First-principles data

Compound, Space group, Case, Functional, Remark, Result, measured
defect chalcopyrite ZnGa2Se4, I-4, "Bi substituting for Zn, 1 in 5", DFT-HSE06, -, calculated maximum bandgap in the neighbourhood of the Fermi energy 1.617 eV; calculated occupied-unoccupied gap 0.525 eV; total spin magnetic moment of the cell 1 μB; largest local magnetic moment (spin contribution) 0.293 μB, "undoped ZnGa2Se4 (I-4): band gap = 2.47 eV (powder, 295 K, diffuse reflectance)"
stannite Cu2CdSnTe4, -, "S at the Te position (S(Te)), with 6.25% sulfur", rMS-RPBEl, -, calculated maximum bandgap in the neighbourhood of the Fermi energy 0.329 eV; calculated occupied-unoccupied gap 0.000 eV, -
rhombohedral ordered Hg0.2Zn0.8S0.8Se0.2, R3m, "Cd at the Hg position (Cd(Hg)), 1 out of 4", DFT-PBEsol, -, calculated maximum bandgap in the neighbourhood of the Fermi energy 0.948 eV; calculated occupied-unoccupied gap 0.948 eV, -
post-perovskite magnesium metagermanate, Cmcm, "Ru at the Ge position (Ru(Ge)), 1 out of 6", AK13, doubtful, calculated maximum bandgap in the neighbourhood of the Fermi energy 1.746 eV, "undoped MgGeO3 (Pbca): optical gap = 5.68 eV (polycrystal, 295 K, diffuse reflectance)"
tetragonal InGa5Sb6, P-4m2, "Al at the Ga position (Al(Ga)) (site 3 of 3), 1 out of 10", M06-SX, -, calculated maximum bandgap in the neighbourhood of the Fermi energy 0.797 eV; calculated occupied-unoccupied gap 0.797 eV, -
cubic zinc telluride, F-43m, "Cl at the Te position (Cl(Te)), with 3.7% chlorine", BEEF-vdW, -, calculated maximum bandgap in the neighbourhood of the Fermi energy 1.019 eV; calculated occupied-unoccupied gap 0.000 eV, undoped ZnTe (F-43m): band gap = 2.3 eV (bulk)
rhombohedral BaCoSe2O8, R-3, -, r2SCANh, -, calculated maximum bandgap in the neighbourhood of the Fermi energy 3.412 eV; calculated occupied-unoccupied gap 3.412 eV; largest local magnetic moment (spin contribution) 2.707 μB, -
scheelite-type zirconium orthosilicate, -, "Cr at the Zr position (Cr(Zr)), 1 out of 8", HSE12s, doubtful, calculated maximum bandgap in the neighbourhood of the Fermi energy 1.595 eV, "undoped ZrSiO4 (body-centred tetragonal, I41/amd): band gap = 6.5 eV (approximate)"
stannite Cu2HgSiTe4, I-42m, -, r2SCAN0, -, calculated maximum bandgap in the neighbourhood of the Fermi energy 1.576 eV; calculated occupied-unoccupied gap 1.576 eV, -
trigonal Al6PAs3Sb2, P3m1, -, RS-DDH, -, calculated maximum bandgap in the neighbourhood of the Fermi energy 1.129 eV; calculated occupied-unoccupied gap 1.129 eV, -
orthorhombic ordered Mg0.5Zn0.5O, Pmm2, -, DFT-HSE06, -, calculated maximum bandgap in the neighbourhood of the Fermi energy 3.419 eV; calculated occupied-unoccupied gap 3.419 eV, Mg0.5Zn0.5O (alloy): band gap = 4.5 eV (film)
ZB gallium(III) arsenide, -, "Ta at the Ga position (Ta(Ga)), 1 out of 16", HISS, doubtful, calculated maximum bandgap in the neighbourhood of the Fermi energy 1.318 eV, "undoped GaAs (sphalerite, F-43m): band gap = 1.43 eV (at Γ)"
orthorhombic germanium(IV) sulfide, Fdd2, "C at the Ge position (C(Ge)) (site 2 of 2), 1 out of 12", DFT-HSE06, -, calculated maximum bandgap in the neighbourhood of the Fermi energy 3.338 eV; calculated occupied-unoccupied gap 3.338 eV, undoped GeS2 (phase not stated): band gap = 3.4 eV
tetragonal Fr2ScAgCl6, I4/mmm, "O at the Cl position (O(Cl)), 1 out of 18", DFT-PBEsol, -, calculated maximum bandgap in the neighbourhood of the Fermi energy 2.939 eV; calculated occupied-unoccupied gap 0.000 eV, -
Mn2O3, Ia-3, "neutral Mn vacancy (site 1 of 2), 40-atom cell", DFT-HSE06, -, calculated maximum bandgap in the neighbourhood of the Fermi energy 1.694 eV; calculated occupied-unoccupied gap 1.694 eV; total spin magnetic moment of the cell 57 μB; largest local magnetic moment (spin contribution) 3.837 μB, "Mn2O3 (Ia-3): band gap = 1.4 eV (film, optical absorptance)"
orthorhombic silicon dioxide, Ama2, "H at the O position (H(O)) (site 1 of 3), 1 out of 32", optB88-vdW, -, calculated maximum bandgap in the neighbourhood of the Fermi energy 3.597 eV; calculated occupied-unoccupied gap 1.017 eV, undoped SiO2 (amorphous): band gap = 8.9 eV (approximate)
tetragonal BaMgBiF, P4/nmm, "Ag at the Mg position (Ag(Mg)), 1 out of 8", DFT-HSE06, -, calculated maximum bandgap in the neighbourhood of the Fermi energy 1.273 eV; calculated occupied-unoccupied gap 0.000 eV; largest local magnetic moment (spin contribution) 0.116 μB, "undoped BaMgBiF (LaOAgS-type (1111) tetragonal, P4/nmm): band gap = 0.9 eV (powder, diffuse reflectance)"
rhombohedral ordered Cd0.4Zn0.6Te, R3m, "neutral Cd monovacancy (V(Cd)) (site 1 of 2), supercell of 40 atoms", DFT-HSE06, -, calculated maximum bandgap in the neighbourhood of the Fermi energy 1.607 eV; calculated occupied-unoccupied gap 0.000 eV, "Cd0.4Zn0.6Te (alloy, zinc blende, F-43m): optical gap = 1.7 eV (film, direct; thermally evaporated, annealed at 400 C in Ar, UV-VIS-NIR spectroscopy)"
monoclinic KLaGeSe4, P21, -, DFT (LDA), -, calculated maximum bandgap in the neighbourhood of the Fermi energy 1.630 eV; calculated occupied-unoccupied gap 1.630 eV, -
MgIn2Se4, Fd-3m, "neutral Se interstitial, 28-atom cell", TASK, -, calculated maximum bandgap in the neighbourhood of the Fermi energy 1.250 eV; calculated occupied-unoccupied gap 1.250 eV, -
tetragonal Ba4SbSe2Br, I4/mmm, -, rev-vdW-DF2, -, calculated maximum bandgap in the neighbourhood of the Fermi energy 0.413 eV; calculated occupied-unoccupied gap 0.413 eV, -
orthorhombic strontium stannate, Imma, "P at the O position (P(O)) (4-fold site), with 2.78% phosphorus", HSEsol, -, calculated maximum bandgap in the neighbourhood of the Fermi energy 1.557 eV; calculated occupied-unoccupied gap 1.557 eV; total spin magnetic moment of the cell 1 μB; largest local magnetic moment (spin contribution) 0.485 μB, undoped SrSnO3 (Pnma): band gap = 4.0 eV (approximate value)
trigonal CsPdO6I, P312, "neutral O monovacancy (V(O)), supercell of 27 atoms", HISS, -, calculated maximum bandgap in the neighbourhood of the Fermi energy 1.780 eV; calculated occupied-unoccupied gap 1.780 eV, -
tetragonal Li2CaHfF8, I-4, "Pb at the Li position (Pb(Li)) (site 2 of 2), 1 out of 4", CAM-B3LYP, -, calculated maximum bandgap in the neighbourhood of the Fermi energy 5.487 eV; calculated occupied-unoccupied gap 4.304 eV; total spin magnetic moment of the cell 1 μB; largest local magnetic moment (spin contribution) 0.352 μB, -